Calculated properties

NaCl-type cesium fluoride, geometry optimized with r2SCAN
functional: DD-RSH-CAM with spin-orbit coupling
calculated lowest direct bandgap: 10.98 eV

KSi2P3 in No. 15
functional: r²SCAN+D3
calculated lowest direct bandgap: 1.31 eV

tantalum(V) nitride (Ta3N5) in No. 63, geometry optimized with r2SCAN
functional: CAM-B3LYP
calculated lowest direct bandgap: 5.21 eV

orthorhombic lead chloride, geometry optimized at the r²SCAN+rVV10 level
functional: LC-ωPBE
calculated lowest direct bandgap: 9.85 eV
expt.: band gap = 4.86 eV (probably a direct gap, at an unstated temperature, from optical spectra, on microcrystals embedded in NaCl)

CdTl4I6 in No. 128
functional: PBE0
calculated lowest direct bandgap: 3.52 eV
expt.: band gap = 2.8 eV

seligmannite CuPbAsS3
functional: r2SCAN meta-GGA
calculated lowest direct bandgap: 1.06 eV
expt.: band gap = 1.33 eV (295 K)

chalcopyrite copper gallium sulfide in No. 122
functional: HSEsol
calculated lowest direct bandgap: 2.20 eV
expt.: band gap = 2.49 eV (chalcopyrite, direct)

β-SrCN2 in R-3m
functional: HSE06+D3
calculated lowest direct bandgap: 5.45 eV